DFT results

At the PW91 level, Hf3Zr2C2N3 (R3m) (-0.8% biaxial strain in the (0001) plane) shows a volume of 12.2 Å³ per atom. According to Vashishta (force field), alpha-cristobalite silicon dioxide (under uniaxial strain of +2% in the [110] direction) has a volume of 13.7 Å³ per atom. As measured, unstrained SiO2 (P41212) has a volume of 14.36 Å³/atom (301 K, diffraction).